First-principles data

## Cd$_2$SnGeP$_4$ in I$\bar{4}$
PBEsol results
ΔE$_f$: -0.09 eV/atom

## SrCuBiF in P4/nmm
r2SCAN results
cell volume per atom: 21.7 Å^3/atom

## silicon dioxide (SiO$_2$) in Ibam, -2.4% uniaxial strain along [100]
r2SCAN results
ε(0): 4.5
expt.: unstrained SiO2 (amorphous, fused quartz): static permittivity 3.9 (at 1 MHz)

## TaW2 in Cmcm
PET-OMAD-S (machine-learned potential) results
lowest optical phonon frequency at Γ (imaginary shown as negative): 110.6 cm^-1

## Pb$_2$CdSnTe$_4$ in R3m, +2% uniaxial strain along [0001], other dimensions held
PBEsol results
strain energy: 2.484 meV atom⁻¹
applied uniaxial stress (σ > 0 for tension): 1.266 GPa

## VPtS3Te in P3m1
rVV10 results
near-Fermi-level density of states (DOS, window half-width ≈ 0.2 eV): 0.416 states/eV per atom
spin polarization near E$_F$: 83.22 %
polycrystalline shear modulus in the Voigt-Reuss-Hill approximation: 19.46 GPa
Hill-averaged Young's modulus: 50.63 GPa
elastic stiffness constant C$_{11}$: 114.1 GPa
elastic stiffness constant C$_{12}$: 50.18 GPa

## rock-salt strontium polonide
B3PW91 results
theoretical electronic band gap: 2.69 eV

## Mn$_2$CoIn in F$\bar{4}$3m
r2SCAN+rVV10 results
remark: not the ground state
magnetic moment: 2.07 μB per atom
expt.: saturation moment per atom 0.475 μB (polycrystal, 5 K, SQUID)

## KScTe$_2$ in R3m
LDA results
cell volume per atom: 30.3 Å^3/atom

## IrPtCu$_6$ in P4/mmm
AM05 results
theoretical electronic band gap: 0.00 eV

## Hf$_2$TiCN in R3m
optB86b-vdW results
theoretical electronic band gap: 0.00 eV

## tricopper silicide (Cu$_3$Si) in Cmmm
r2SCAN+SOC results
cell volume per atom: 11.7 Å^3/atom